Simulation summary

With HSE03, we obtain for Y2Sc6AlInN10 (Pm) a calculated electronic band gap of 1.13 eV.
With PBEsol, we obtain for the (11-20) surface of ordered PbS0.5Se0.5 (R-3m) (4.2 Å slab) a calculated electronic band gap of 1.64 eV. Experimentally, bulk PbS0.5Se0.5 (alloy, Fm-3m) has a band gap of 0.33 eV (300 K).
With rSCAN, we obtain for Cu2SrO2 (I41/amd) a calculated electronic band gap of 2.07 eV. Experimentally, it has a band gap of 3.3 eV.
With HSE03, we obtain for the (010) surface of ordered AlP0.4As0.6 (Cm) (4.0 Å slab) a calculated electronic band gap of 2.57 eV.
Calculations on an isolated sheet of ordered HfS0.5Se1.5 (C2/m) (1L) with HSE06@PBE yield a calculated electronic band gap of 1.40 eV. In the lab, bulk HfS0.5Se1.5 (alloy, P-3m1) shows a band gap of 1.35 eV (300 K, optical absorption edge).
Calculations on Ga2AlN3 (Pm) with HSE06 yield a calculated electronic band gap of 3.67 eV. Experimentally, Ga2AlN3 (alloy, P63mc) has a band gap of 4.09 eV (film, photoluminescence peak).
With r2SCAN+rVV10, we obtain for CoFe (R-3m) a calculated electronic band gap of 0.00 eV. As measured, CoFe (phase not stated) has a band gap of 0 eV (metallic, no gap).
Calculations on Pd2Pt4Si3 (Amm2) with PBE yield a calculated electronic band gap of 0.00 eV.
Calculations on AlGa3O6 (Cm) with PBEsol yield a calculated electronic band gap of 2.64 eV. Experiment gives Al0.5Ga1.5O3 (alloy, monoclinic beta, C2/m) a band gap of 5.15 eV (film, XPS energy loss onset).
Calculations on a slab model of the (010) surface of SiCO4 (~8 Å thick, indexed on the ordered crystal's axes, outermost O replaced by Te) with rVV10 yield a calculated electronic band gap of 1.54 eV.
Calculations on the (0001) surface of ilmenite-type MgGeO3 (R-3) (9.2 Å film) with HSEsol yield a calculated electronic band gap of 5.51 eV. In experiments on bulk MgGeO3 (Pbca), the optical gap is 5.68 eV (polycrystal, 295 K, diffuse reflectance).
With PBE, we obtain for the (110) surface of chalcopyrite GaLiTe2 (9.1 Å slab) a calculated electronic band gap of 1.83 eV. When bulk GaLiTe2 (I-42d) is measured, the band gap is 2.41 eV.
Calculations on the (010) surface of InScYN3 (Imm2) (9.4 Å slab) with PBEsol yield a calculated electronic band gap of 1.18 eV.
Calculations on the (110) surface of Ba3Sr (Fm-3m) (3.4 Å film) with PBE+D3(BJ) yield a calculated electronic band gap of 0.00 eV.
With HSE06@PBE, we obtain for the (11-20) surface of NbBiLi2O6 (R-3) (7.7 Å slab) a calculated electronic band gap of 2.65 eV.
Calculations on the (010) surface of BaSb2 (C2/m) (5.1 Å film) with PBEsol yield a calculated electronic band gap of 0.00 eV.
With PBEsol, we obtain for the (001) surface of β-tin Si (I41/amd) (4.6 Å slab) a calculated electronic band gap of 0.00 eV. In experiments on bulk Si (adamantine, Fd-3m), the band gap is 1.12 eV (300 K).
With PBE, we obtain for ordered Ge2.5Si1.5C (Cm) a calculated electronic band gap of 0.00 eV.
Calculations on NaRbHI (P4mm) with HSE06@PBE yield a calculated electronic band gap of 4.27 eV.
Calculations on the (11-20) surface of δ1-MoN (5.7 Å slab) with LDA yield a calculated electronic band gap of 0.00 eV. In the lab, bulk MoN (phase not stated) shows a band gap of 0 eV (a metal, no gap).
With PBEsol, we obtain for the (11-20) surface of hexagonal WO3 (P6/mmm) (8.6 Å slab) (remark: doubtful: the cells may differ in a second way, such as a distortion that only some of them made, so their differences needn't come from the stated change) a calculated electronic band gap of 0.65 eV. As measured, WO3 (hexagonal, P6/mmm) has an optical gap of 3.17 eV (nanostructure, hydrothermal nanosheet film grown with 20% ethanol, UV-Vis Tauc plot).
With PBE0@PBE, we obtain for the (11-20) surface of Zn3SSeTe (P3m1) (8.1 Å slab) a calculated electronic band gap of 3.52 eV.
Calculations on MgSrF4 (Cmc21) with PBE+D3(BJ) yield a calculated electronic band gap of 6.67 eV.
With PBE, we obtain for ordered Pb2SnS2Te0.5Se0.5 (C2) a calculated electronic band gap of 0.16 eV.
With PW91, we obtain for the (010) surface of IrTiO4 (P21/c) (6.9 Å slab) a calculated electronic band gap of 0.00 eV.
With RPBE, we obtain for the (001) surface of CrMoSi2 (P21) (14.1 Å slab) (remark: doubtful) a calculated electronic band gap of 0.00 eV.
Calculations on ordered Ge0.75Si1.25C (Pm) with rSCAN yield a calculated electronic band gap of 0.00 eV.
Calculations on the (10-10) surface of ordered Ge0.75Si0.25 (P63mc) (H-passivated thin film, t = 13.9 Å) with HSE06@PBE yield a calculated electronic band gap of 1.22 eV.
Calculations on HfTiBr8 (P2) with HSE06 yield a calculated electronic band gap of 2.81 eV.
Calculations on the (0001) surface of Al2O3 (P3121) (8.3 Å film) with HSE06@PBE yield a calculated electronic band gap of 5.28 eV. In the lab, bulk Al2O3 (phase not stated) shows a band gap of 8.7 eV.
With PBEsol, we obtain for wurtzite ZnTe (P63mc) a calculated electronic band gap of 1.31 eV. Experimentally, ZnTe (P63mc) has a band gap of 2.3 eV (nanostructure, micro-photoluminescence of single nanowires at room temperature).
Calculations on Ga3P2N (Cc) with LAK yield a calculated electronic band gap of 1.73 eV.